DFT results

According to r2SCAN, the (0001) surface of Yb2Fe3O7 (P63/mmc) has a surface energy of 0.80 J/m².
At the r2SCAN+rVV10 level, a BiSr$_{2}$(110) slab (I4/mmm) shows a surface energy of 0.70 J/m².
At the r2SCAN level, ZnMgCa (Amm2) shows a volume of 23.7 Å³ per atom.
According to HSE06, CoF3 (R-3c) has a volume of 13.0 Å³ per atom. Measurements on it find a volume of 12.09 Å³/atom (diffraction).
According to r2SCAN, LiMgAlH6 (P63) has a mean energy to give off all its H2 of 0.63 eV per molecule and a mass that it can give off as H2 of 9.41 %.
According to the RPA on formation and cohesion (on r2SCAN's orbitals), Al$_{2}$CS (R$\bar{3}$m) has a formation energy by the RPA of -0.81 eV per atom and a cohesive energy by the RPA of 4.88 eV per atom.
According to r2SCAN, BeCaAsF (P4/nmm) has a volume of 15.5 Å³ per atom.
According to HSE06, chromium tantalate (I4$_{1}$md) has a calculated band gap of 4.01 eV. Experimentally, CrTaO4 (alloy, P42/mnm) has a band gap of 2.82 eV (UV-vis diffuse reflectance).
According to r2SCAN+rVV10, Cu$_{2}$LiSbS$_{4}$ (I$\bar{4}$2m) has an energy of formation of -0.53 eV per atom.
At the r2SCAN+rVV10 level, CrTeCl (P3m1) shows a shear modulus of 16 GPa and a Young's modulus of 40 GPa.
According to r2SCAN, Sm$_{4}$O$_{4}$Se$_{3}$ (Amm2) has a bulk modulus of 92 GPa.
According to derived from the RPA on formation and cohesion (on r2SCAN's orbitals), rock-salt TiC (Fm-3m) has a heat of formation per weight by the RPA of 2.917 kJ/g.